A15 V3Sn (space group Pm-3n); PBE0; formation enthalpy -0.47 eV/atom [measured: formation enthalpy -66.9 kJ/mol, or -0.173 eV/atom (cubic, 298 K)]
cuprostibite (Cu2Sb); AM05; formation enthalpy 0.00 eV/atom [measured: formation enthalpy -2.75 kcal/mol, or -0.0398 eV/atom]
La7AgMn8O23 (space group Pm); r²SCAN+U; formation enthalpy -2.80 eV/atom
Co0.5Ru0.5Si (space group P2_13), random solid solution; DFT (r2SCAN); formation enthalpy -0.55 eV/atom
Rb2TlNp2O7 (space group C2); DFT (r2SCAN); formation enthalpy -2.63 eV/atom
SbTe (space group Imm2); r²SCAN+rVV10; formation enthalpy -0.03 eV/atom
Sr3Cr2O7 (space group Cmce); r²SCAN+U; formation enthalpy -2.74 eV/atom
SrAg2AsS4 (space group I222); DFT (r2SCAN); formation enthalpy -0.64 eV/atom
La6In2C (space group Fm-3m); DFT (r2SCAN); formation enthalpy -0.46 eV/atom
GdPt (space group Pnma); PBE0; formation enthalpy -1.28 eV/atom [measured: formation enthalpy -218.6 kJ/mol (powder, direct synthesis calorimetry)]
Ba5Bi3 (space group P6_3/mcm); r²SCAN+rVV10; formation enthalpy -1.16 eV/atom
Y3ReC3 (space group Cmcm); DFT (r2SCAN); formation enthalpy -0.54 eV/atom
Sr6ON2F3 (space group C2/m); DFT (r2SCAN); formation enthalpy -2.34 eV/atom
SrV6O11 (space group P2_1/m); r²SCAN+U; formation enthalpy -2.64 eV/atom
KLiBiF6 (space group P-31c); DFT (r2SCAN); formation enthalpy -2.61 eV/atom
HfPtSn (space group F-43m); PBE0; formation enthalpy -1.18 eV/atom
RaFeAsO (space group P4/nmm); DFT (r2SCAN); formation enthalpy -1.14 eV/atom
Ba4Pd2In3 (space group C2/m); DFT (r2SCAN); formation enthalpy -0.56 eV/atom
Bi5Ge2O12 (space group C2/m); DFT (r2SCAN); formation enthalpy -1.39 eV/atom
IrSn2 (space group Fm-3m); MS2; formation enthalpy -0.32 eV/atom
Sm2CoGe2 (space group C2/m); DFT (r2SCAN); formation enthalpy -0.74 eV/atom
NiAs-type PtSn; PBE0; formation enthalpy -0.69 eV/atom [measured: formation enthalpy -117 kJ/mol (NiAs type, 298 K)]
Ce2GeBr2 (space group R-3m); r²SCAN+rVV10; formation enthalpy -1.62 eV/atom
pilsenite (Bi4Te3); r²SCAN+rVV10; formation enthalpy -0.19 eV/atom
Sm5Tl3 (space group I4/mcm); DFT (r2SCAN); formation enthalpy -0.46 eV/atom
Ag2HgHF6 (space group Pc); DFT (r2SCAN); formation enthalpy -1.40 eV/atom
Sm3Tl5 (space group Cmcm); DFT (r2SCAN); formation enthalpy -0.47 eV/atom
1T-TiSe2; r²SCAN0; formation enthalpy -1.37 eV/atom
zinc-blende InSb (space group F-43m); revTPSS; formation enthalpy -0.04 eV/atom [measured: formation enthalpy -30.5 kJ/mol (cubic, 298 K)]
Sr4PSe2 (space group Cmcm); r²SCAN+rVV10; formation enthalpy -1.73 eV/atom
CdSb (space group Pbca); optB88-vdW; formation enthalpy -0.04 eV/atom [measured: formation enthalpy -0.0746 eV/atom (298 K)]
ErSi (space group Cmcm); PBE0; formation enthalpy -0.88 eV/atom